Calculated properties

A (010)-oriented surface of orthorhombic CuLiCO3 (space group No. 73) was studied in r2SCAN meta-GGA, where its IP equals 5.19 eV.
Within r2SCAN meta-GGA, a (010)-oriented surface of orthorhombic AlMg2AsN4 (space group No. 31) is found to have an IP of 4.72 eV.
Within r2SCAN meta-GGA, a (111)-oriented surface of fluorite-type SrCl2 (space group No. 225) is found to have an IP of 7.55 eV.
The (010) surface of ZrVO4 (space group P2/c) was studied in r2SCAN meta-GGA, where its IP equals 5.72 eV.
A (100)-oriented surface of orthorhombic ZnCd2Te2S (space group No. 36) was studied in r2SCAN+rVV10, where its IP equals 5.79 eV.
A (001)-oriented surface of tetragonal Y2O2Te (space group No. 139) was studied in r2SCAN meta-GGA, where its IP equals 6.16 eV.
A (11-20)-oriented surface of rhombohedral ZnCa4Se5 (space group No. 160) was studied in r2SCAN meta-GGA, where its IP equals 4.93 eV.
A (110)-oriented surface of chalcopyrite MgGeAs2 was studied in r2SCAN meta-GGA, where its IP equals 5.44 eV.
Within r2SCAN meta-GGA, a (10-11)-oriented surface of trigonal Ir2SrO6 (space group No. 162) is found to have an IP of 5.30 eV.
Within r2SCAN+U, a (0001)-oriented surface of trigonal V2GdK2RbO8 (space group No. 164) is found to have an IP of 6.20 eV.
When Ge2SeS (alloy, Pnma) is measured, the ionisation energy is 5.6 eV (XPS). A (001)-oriented surface of monoclinic Ge2SeS (space group No. 11) was studied in r2SCAN+rVV10, where its IP equals 4.97 eV.
A (111)-oriented surface of cubic HgCs2AsI6 (space group No. 225) was studied in r2SCAN+rVV10, where its IP equals 5.64 eV.
The (100) surface of HfSnO4 (space group Pmma) was studied in r2SCAN meta-GGA, where its IP equals 7.58 eV.
A (021)-oriented surface of orthorhombic In4SeS5 (space group No. 59) was studied in r2SCAN+rVV10, where its IP equals 6.42 eV.
Within r2SCAN meta-GGA, a (130)-oriented surface of post-perovskite PtCaO3 is found to have an IP of 4.27 eV.
When CuSCN (3-layer polytype, R3m) is measured, the ionisation energy is 5.72 eV (film, nanostructure, synchrotron photoemission). Within r2SCAN meta-GGA, a (11-20)-oriented surface of 3R beta-CuSCN is found to have an IP of 5.05 eV.
Within r2SCAN meta-GGA, a (01-12)-oriented surface of rhombohedral InScO3 (space group No. 148) is found to have an IP of 5.93 eV.
Within r2SCAN meta-GGA, a (100)-oriented surface of cubic AcN (space group No. 225) is found to have an IP of 2.63 eV.
A (010)-oriented surface of triclinic NaC10NF14 (space group No. 2) was studied in r2SCAN meta-GGA, where its IP equals 6.49 eV.
Within r2SCAN meta-GGA, a (21-31)-oriented surface of rhombohedral GaIn3O6 (space group No. 148) is found to have an IP of 6.20 eV.
Within r2SCAN meta-GGA, the (0001) surface of CaNiPd3O8 (space group R-3m) is found to have an IP of 3.31 eV.
A (010)-oriented surface of monoclinic Al9Si2O19B (space group No. 8) was studied in r2SCAN meta-GGA, where its IP equals 6.38 eV.
A (100)-oriented surface of triclinic Na4Ge2Te5 (space group No. 2) was studied in r2SCAN meta-GGA, where its IP equals 4.67 eV.
The (010) surface of Ca2VN3 (space group C2/c) was studied in r2SCAN meta-GGA, where its IP equals 2.73 eV.